First-principles data

Calculations on orthorhombic V2HfWS8 in No. 25 with DFT-PBEsol (remark: doubtful: it includes the strain energy of another functional's geometry) yield a formation energy of -1.05 eV/atom.
With PET-MAD-S 1.6 (machine-learned potential), we obtain for LaInF6 in Fm-3m (-1% biaxial strain in the (001) plane) a softest optical mode frequency at q = 0 (negative if unstable) of -70.77 cm⁻¹.
With WC, we obtain for Sr3BiBr3 in Pm-3m a formation energy of -1.80 eV/atom.
With DFT (LDA), we obtain for hexagonal Pd3In2Ge in No. 191 an average volume per atom of 18.7 Å3/atom.
Calculations on cubic Be4IrAl in No. 216 with DFT-PBEsol yield an average volume per atom of 9.4 Å3/atom.
With DFT-PBEsol, we obtain for In2GaAlO6 in P-6m2 a softest optical mode frequency at q = 0 (negative if unstable) of 87.41 cm⁻¹, an average ε_∞ of 4.231, a mean κ_lat (T = 300 K) of 21.80 W m-1 K-1, a lattice contribution to the thermal conductivity normal to the c axis at 300 K of 23.34 W m-1 K-1, a κ_L along the c axis at 300 K of 18.71 W m-1 K-1 and a mean κ_lat of the monoisotopic crystal at T = 300 K of 21.88 W m-1 K-1.
With DFT-PBEsol, we obtain for monoclinic ScInAl2N4 in No. 12 a low-frequency dielectric constant of 31.0.
With hybrid DFT (HSE06), we obtain for monoclinic ScAgS2 in No. 5 a computed minimum direct energy gap of 2.845 eV.
Calculations on tetragonal Ti2ZnGe in No. 123 with DFT-PBEsol yield a bulk elastic modulus of 133 GPa.
With DFT-PBEsol, we obtain for rhombohedral LaNiCu2 in No. 160 a single-crystal elastic constant C13 of 55.03 GPa, a single-crystal elastic constant C33 of 139.0 GPa, a single-crystal elastic constant C44 of 18.75 GPa, a directionally averaged bare plasma frequency of 3.634 eV, an unscreened plasma energy in the basal plane of 4.072 eV and an intraband plasma frequency ω_p (E ∥ c) of 2.540 eV.
With rigid-ion Morse (force field), we obtain for monoclinic gadolinium pyrosilicate in No. 12 (at 5 GPa) (remark: without LO-TO splitting) a top zone-centre optical mode of 1009 cm⁻¹.
Calculations on tetragonal Ir3In2Al in No. 123 (+3.6% biaxial strain in the (001) plane) with PET-OMat-S (machine-learned potential) (remark: without LO-TO splitting) yield a top zone-centre optical mode of 321 cm⁻¹.
With EV93, we obtain for triclinic Hg6S2Te3Se in No. 1 a computed energy gap of 0.00 eV.
Calculations on trigonal SrGeV2O8 in No. 147 with DFT (r2SCAN) yield a formation energy of -2.55 eV/atom.
Calculations on ScAl3Ga2N6 in P3m1 with MACE-MPA-0+D3(BJ) (machine-learned potential) (remark: without LO-TO splitting) yield a top zone-centre optical mode of 780 cm⁻¹.
Calculations on orthorhombic CaCu in No. 63 with hybrid DFT (HSE06) yield a softest optical mode frequency at q = 0 (negative if unstable) of 111.9 cm⁻¹.
With r²SCAN+rVV10, we obtain for monoclinic SnTiO3 in No. 11 (-1.2% biaxial strain in the (010) plane) (remark: without LO-TO splitting) a top zone-centre optical mode of 794 cm⁻¹. In experiments on unstrained SnTiO3 (R-3), the highest zone-centre phonon is 706 cm⁻¹ (powder, 300 K, Raman).
With GFN1-xTB (tight binding), we obtain for c-titanium disulfide (+4.5% shear strain between [110] and [001]) a strain-induced change in total energy of 3.007 meV per atom and a shearing stress of 1.132 GPa.
With hybrid DFT (HSE06), we obtain for monoclinic Au2InAlS2Se2 in No. 5 a softest optical mode frequency at q = 0 (negative if unstable) of 29.73 cm⁻¹.
With DFT-PBEsol, we obtain for rhombohedral Mg3TaRh4 in No. 166 an average volume per atom of 14.8 Å3/atom.
With evGW0@r²SCAN, we obtain for rhombohedral Na2ScO6Cl in No. 148 a computed energy gap of 4.17 eV.
Calculations on tetragonal RbKH2Cl4 in No. 97 with hybrid DFT (HSE06) yield a computed energy gap of 6.77 eV.
With HISS, we obtain for tetragonal SrAg2GaS4 in No. 121 a computed energy gap of 0.00 eV.
With evGW@r²SCAN, we obtain for rhombohedral GaAl3N4 in No. 160 (-2% biaxial strain in the (0001) plane) a computed energy gap of 4.46 eV. Measurements on Al0.75Ga0.25N (alloy, wurtzite, P63mc) find a band gap of 5.25 eV (film, 300 K, deep-UV photoluminescence).